First-principles data

| crystal | space group | system | method | remark | result | observed |
|---|---|---|---|---|---|---|
| tetragonal Sr2CaTi3O9 | P4/mmm, no. 123 | - | HSE06 | - | calculated band gap 3.36 eV | - |
| monoclinic Mg2Ge2As3P | C2, no. 5 | - | HSE06 | - | calculated band gap 1.77 eV | - |
| rock-salt ScS | - | - | r2SCAN+rVV10 | - | energy of formation -2.15 eV/atom | formation enthalpy = -413 kJ/mol (NaCl type, 298 K) |
| tetragonal Mn2TiGa | P4/mmm, no. 123 | - | r²SCAN | - | largest atomic moment 2.63 μB; magnetisation 0.76 T; size of the spin polarisation at Fermi level 23 % | - |
| tetragonal GdCoRuGe2 | I-4m2, no. 119 | - | r²SCAN | - | bulk modulus 139 GPa | - |
| Pt6Si5 | P21/m | (100) surface | r²SCAN | - | surface energy 1.52 J/m2 | - |
| cubic ZrW3N4 | Pm-3m, no. 221 | - | r²SCAN | - | volume 10.6 Å³/atom | - |
| tetragonal CaV4O9 | P4/n, no. 85 | - | HSE06 | - | energy of formation -2.77 eV/atom | - |
| orthorhombic Mn(BF4)2 | Pnma, no. 62 | - | r2SCAN+U | the magnetic order is undecided | net moment 0.00 μB/atom | - |
| tetragonal Mn2Ga5 | P4/mbm, no. 127 | - | r²SCAN | the magnetic order is undecided | largest atomic moment 2.87 μB; magnetisation 0.58 T; size of the spin polarisation at Fermi level 27 %; lead of parallel spins over the best other order 1 meV per magnetic atom | ordered moment = 1.777 μB (for Mn, neutron diffraction), saturation moment per atom = 0.3871 μB (magnetisation measurement) |
| rhombohedral Ti4C3Sb | R-3m, no. 166 | - | r²SCAN | - | volume 12.6 Å³/atom | - |
| tetragonal CdSb2 | I4122, no. 98 | - | HSE06 | - | calculated band gap 0.39 eV | - |
| Ba4Ti11O26 | P1 | - | r2SCAN+U | - | net moment 0.00 μB/atom | - |
| triclinic Fe3Al3Si2 | P-1, no. 2 | - | r²SCAN | - | density 5.07 g/cm³; energy above competing phases 95 meV/atom; cohesive energy 4.45 eV/atom; states at Fermi level 0.33 per eV per atom | - |
| LaGe | Pnma | - | derived from r2SCAN and from the RPA on formation and cohesion (on r2SCAN's orbitals) | - | heat of formation per volume by the RPA 5.20 kJ/cm³ | - |
| monoclinic MnFe4Ge6 | C2, no. 5 | - | r²SCAN | - | energy of formation 0.10 eV/atom | - |
| rhombohedral Ag2F3 | R-3c, no. 167 | - | r²SCAN | - | net moment 0.20 μB/atom | - |
| P4Se5 | Pna21 | - | r2SCAN+D4 | - | density 3.55 g/cm³; energy above competing phases 9 meV/atom | - |
| orthorhombic Co2Sc2O3S2 | Imm2, no. 44 | - | r²SCAN | - | energy of formation -2.08 eV/atom | - |
| orthorhombic NaCaMnO4 | Cmcm, no. 63 | - | r2SCAN+U | - | largest atomic moment 1.51 μB; magnetisation 0.00 T; lead of parallel spins over the best other order -1 meV per magnetic atom | - |
| tetragonal TaMn2Pt9 | P4/mmm, no. 123 | (1 1 3) face | r²SCAN | - | surface energy 1.91 J/m2 | - |
| cubic Sr3PN | Pm-3m, no. 221 | - | AFQMC on cohesion (against r2SCAN) | - | correction by AFQMC to the cohesive energy -0.12 eV per atom | - |
| monoclinic CaSbO2Cl | P21/m, no. 11 | - | r2SCAN+rVV10 | - | shear modulus 24 GPa; Young's modulus 62 GPa | - |
| Hf3InC | Pm-3m | - | r²SCAN | - | net moment 0.00 μB/atom | - |